Simulation summary

DFT-r2SCAN predicts that YPdSb in P63mc, #186 has a colour CIELAB (L*) of 74, a colour CIELAB (a*) of -1, a colour CIELAB (b*) of -3 and a colour CIELAB (C*) of 3.

DFT-r2SCAN predicts that CoGaSn2Te in P4/mmm has an interband ε2 (3 eV) of 27 and an interband ε2 (5 eV) of 6.4.

r2SCAN+rVV10 predicts that Na2MgUSe4 in P2/m has a computed band gap of 0.45 eV.

Experimentally, CuF2 (P21/c) has a volume of 11.57 Å³/atom (diffraction). DFT-r2SCAN predicts that CuF2 in Cmmm has a volume of 11.9 Å³/atom.